Calculated properties

We ran DFT-PBEsol on NbW4MoC6 (P-6m2) (-2% biaxial strain in the (0001) plane) and found that its average volume per atom is 10.1 Å³/atom.
When delafossite CuInO2 is calculated with MACE-MPA-0 (machine-learned potential), the average volume per atom is 14.4 Å³/atom. In experiments on it, the volume is 13.60 Å³/atom (diffraction).
We ran rVV10 on SiSSe (P3m1, #156) and found that its average volume per atom is 20.5 Å³/atom.
We ran PET-MAD-S 1.6 (machine-learned potential) on C16 Zr2Ni (I4/mcm) (-3% uniaxial strain along [100]) and found that its average volume per atom is 18.5 Å³/atom. Experimentally, unstrained Zr2Ni (I4/mcm) has a volume of 18.32 Å³/atom (diffraction).
We ran DFT-PBEsol on ScAlO3 (C2/m, #12) (uniaxial strain ∥ [100]: -0.75%) and found that its average volume per atom is 11.2 Å³/atom. As measured, unstrained ScAlO3 (Pnma) has a volume of 9.30 Å³/atom (283 K, diffraction).
We ran DFT-PBE on Nb (Im-3m, #229) and found that its average volume per atom is 18.2 Å³/atom. When it is measured, the volume is 18.07 Å³/atom (diffraction).
We ran DFT-PBE on ordered Cd0.25Zn0.75S0.5Se0.5 (P3m1, #156) (under biaxial strain of -2.4% in the (0001) plane) and found that its average volume per atom is 22.5 Å³/atom.
When AgSbTeSe (R3m, #160) is calculated with DFT-r2SCAN, the average volume per atom is 26.0 Å³/atom.
When ZnGaAlS4 (I-4, #82) is calculated with DFT (LDA), the average volume per atom is 19.8 Å³/atom.
When MgZnSiO4 (I212121, #24) (uniaxial strain ∥ [010]: +1.5%) is calculated with rigid-ion Morse (force field), the average volume per atom is 11.5 Å³/atom.
We ran vdW-DF on SnWO5 (Amm2, #38) and found that its average volume per atom is 15.1 Å³/atom.
When HfZrSi2O8 (C222) (+1% uniaxial strain along [100]) is calculated with DFT-PBE, the average volume per atom is 11.7 Å³/atom.
When La2RuAlO6 (P4/mmm) (at 12 GPa) is calculated with DFT-PBEsol, the average volume per atom is 10.9 Å³/atom.
We ran DFT-r2SCAN on cubic NbC and found that its average volume per atom is 11.4 Å³/atom. Experimentally, NbC (Fm-3m) has a volume of 11.16 Å³/atom (diffraction).
We ran DFT-PBEsol on L10 AuCu (under biaxial strain of -0.5% in the (001) plane) and found that its average volume per atom is 14.4 Å³/atom. As measured, unstrained AuCu (P4/mmm) has a volume of 14.39 Å³/atom (diffraction).
When Nb4N5 (I4/m, #87) is calculated with PET-MAD-S 1.6 (machine-learned potential), the average volume per atom is 11.2 Å³/atom. Experimentally, it has a volume of 11.28 Å³/atom (diffraction).